SrCa(CO₃)₂ (space group Pmc2₁, orthorhombic) / r2SCAN+rVV10 / average volume per atom: 12.1 A^3/atom [lab value: volume 12.24 Å³/atom (diffraction)]